Crystal, Symmetry, System, Theory, Remark, Result, experiment
Ta2PSbS2, Cm, -, PET-OMAD-S (machine-learned potential), -, average volume per atom 18.6 Å3/atom, -
Ga2AlInN2As2, P3m1, 2 + 2 superlattice, PET-OMat-S (machine-learned potential), -, formation enthalpy -0.04 eV atom⁻¹, -
Ba2F2BrCl, P21/m, 2 + 2 superlattice, GGA-PBEsol, -, m_h* (harmonic average over directions) 1.701 m₀; arithmetic mean of the Voigt and Reuss shear moduli 19.85 GPa; VRH Young's modulus 52.00 GPa; Poisson's ratio (Hill) 0.310; polycrystalline longitudinal sound velocity 3.776 km/s; transverse sound velocity v_t of the polycrystalline aggregate 1.983 km/s, -
fcc Pd, -, -, DFT-LDA, doubtful, density of states within about 0.4 eV of the Fermi energy 1.689 states/eV per atom, -
In3NPSb, P3m1, -, GGA-PBE, -, density of states within about 0.4 eV of the Fermi energy 0.213 states/eV per atom, -
ZrSnSSe3, P3m1, 2 + 2 superlattice, PBE+D3(BJ), -, average volume per atom 24.3 Å3/atom, -
LaYBr6, P-6, -, GW (G₀W₀@PBE), doubtful, calculated electronic band gap 6.43 eV, -
SnSSe, -, "two-dimensional crystal, two layers, turned 180°, Se over Se", PBEsol+D3, doubtful, electron affinity 5.51 eV, -
MnP-type PdGe, Pnma, -, r²SCAN, -, lattice parameter a 5.798 Å; lattice constant b 3.546 Å; c 6.283 Å; theoretical density 9.206 g/cm³; mean nearest-neighbour distance 2.496 Å; average distance between Ge and its 8 nearest neighbours 2.673 Å, "a = 5.782, b = 3.481, c = 6.259 Å (diffraction, on the paper's own axes)"
ordered Ba0.5Sr0.5Hf0.5Zr0.5O3, P4mm, 1 + 1 superlattice, GGA-PBE, -, theoretical density 6.679 g/cm³; mean nearest-neighbour distance 2.253 Å; lattice parameter a 4.187 Å; c 8.376 Å; average distance between Zr and its 6 nearest neighbours 2.099 Å; average distance between Hf and its 6 nearest neighbours 2.089 Å, -
Zn3SSe2, I-4m2, -, TPSS, doubtful: it includes the strain energy of another functional's geometry, formation enthalpy -0.70 eV atom⁻¹, -
α-cristobalite GaPO4, -, -, r²SCAN, doubtful, m_h* (harmonic average over directions) 3.323 m₀, -